{"compound": "B2 HfRh", "method": "PBE0", "E_form [eV/atom]": -0.99, "experimental value": "formation enthalpy -191.6 kJ/mol (experimental value quoted from Topor and Kleppa)"}
{"compound": "sigma-Ta2Al", "method": "r²SCAN, corrected for spin-orbit coupling", "E_form [eV/atom]": -0.31, "experimental value": "formation enthalpy -0.118 eV/atom (298 K, Knudsen effusion mass spectrometry)"}
{"compound": "spinel trinickel tetrasulfide", "method": "revTPSS", "E_form [eV/atom]": -0.31, "experimental value": "formation enthalpy -301.2 kJ/mol (298 K)"}
{"compound": "EuIr2Si2", "space_group": "I4/mmm, tetragonal", "method": "revPBE", "E_form [eV/atom]": -0.95}
{"compound": "hexagonal Laves phase zirconium dialuminide", "method": "HSEsol", "E_form [eV/atom]": -0.62, "experimental value": "formation enthalpy -168.9 kJ/mol (C14 Laves, MgZn2 type (hP12), 298 K, solution calorimetry in liquid Al)"}
{"compound": "marcasite-type OsP2", "space_group": "Pnnm", "method": "HSE06", "E_form [eV/atom]": -0.70, "experimental value": "formation enthalpy -0.455 eV/atom (298 K)"}
{"compound": "orthorhombic strontium hydride", "method": "r²SCAN0", "E_form [eV/atom]": -0.69, "experimental value": "formation enthalpy -176.6 kJ/mol (combustion or solution calorimetry)"}
{"compound": "ε-Cu3Sn", "space_group": "Cmcm, orthorhombic", "method": "HSE06+D3", "E_form [eV/atom]": -0.10, "experimental value": "Cu3Sn (ε): formation enthalpy -0.085 eV/atom (298 K)"}